DFT results

According to DFT (PBEsol), Ti3VC2N2 (R3m) has a volume of 9.3 Å³/atom.
According to DFT (PBE), Sr2VNbO6 (P4/mmm) (-1.5% biaxial strain in the (001) plane) has a lattice constant a of 5.545 Å, a lattice constant c of 4.019 Å, a density of 5.578 g/cm³, a mean distance to the nearest neighbour of 2.130 Å, a shortest distance from V to its first shell of neighbours of 1.953 Å and a longest distance from V to its first shell of neighbours of 2.010 Å.
According to DFT (PBEsol), AgCu2Ga (P4/mmm) has a volume of 13.5 Å³/atom.
According to DFT (PBEsol), TiNb2N3 (C2/m) has a formation energy of -1.43 eV/atom.
At the DFT (PBE) level, B20 cobalt monogermanide (P2_13) (remark: without LO-TO splitting) shows a highest zone-center phonon of 285 cm-1.
According to PET-OMat-S (machine-learned potential), Pb5S2Se2Te (R-3m) (remark: without LO-TO splitting) has a highest zone-center phonon of 211 cm-1.
According to PBE+D3(BJ), Mo2S3Se (P3m1) (+2.4% shear strain between [11-20] and [0001]) has a calculated band gap of 0.67 eV. Experimentally, Mo2S3Se (alloy, P63/mmc) has an optical gap of 1.79 eV (1 layer, photoluminescence).
According to revTPSS, LaAl2Ge2 (P-3m1) has a density of states within about 0.2 eV of the Fermi level of 0.363 states/eV per atom.
At the DFT (LDA) level, ZrMoN2 (P-3m1) (at 2.5 GPa) shows a volume of 10.6 Å³/atom.
According to DFT (r2SCAN), WC-type tungsten mononitride ((0001) biaxial strain, ε = -1.5%) has a density of states within about 0.2 eV of the Fermi level of 0.490 states/eV per atom, a mean Fermi velocity of 7.446 10⁵ m/s, an energy relative to the unstrained cell of 8.561 meV/atom and a mean in-plane stress, positive in tension of -9.868 GPa.
According to DFT (LDA), CoCuIn (P3m1) has a volume of 13.2 Å³/atom.
At the DFT (LDA) level, Sn3GeTe3Se (R3m) (-3% biaxial strain in the (0001) plane) shows a calculated band gap of 0.00 eV.